Computed values

Crystal; Space group; System; Method; Remark; Result; lab value
Hg₃Cd₃Se₂Te₄; Pmm2, No. 25; -; HSE06; -; computed Eg 0.5 eV; -
W2Ir9Pd; P4/mmm; Cu substituting for Pd, 1 in 4; BEEF-vdW; -; substitution energy E_sub -0.1 eV; -
CuAu5Sn4; I4; (110) surface, 11.8 Å film; r2SCAN+SOC; doubtful: it includes the strain energy of another functional's geometry; surface energy σ 0.5 J/m²; -
ordered InP₀.₆As₀.₄(100) surface; C2, No. 5; film thickness 14.1 Å; HSE06; -; computed minimum direct energy gap 1.459 eV; InP0.6As0.4 (alloy, F-43m): band gap = 0.93 eV (film, 4 K, photoluminescence)